Computed values

At the DFT-r2SCAN level, PbZrO3 in Amm2 shows a volume of 14.7 Å³/atom. When PbZrO3 (Amm2) is measured, the volume is 14.36 Å³/atom (diffraction).

According to DFT (LDA), tetragonal ordered Zr0.5Ti0.5O2 in P-4m2 (remark: doubtful) has a mean electron effective mass of 0.92 m_e.

According to HSEsol, monoclinic ordered GeS0.2Se0.2Te0.6 in Cm (+2% strain applied along the [010] axis) has a theoretical band gap of 0.77 eV.

At the DFT-PBE level, trigonal ordered Mg0.375Zn0.625O in P3m1 (+3% shear, axes [11-20] and [0001]) shows a mean electron effective mass of 0.23 m_e.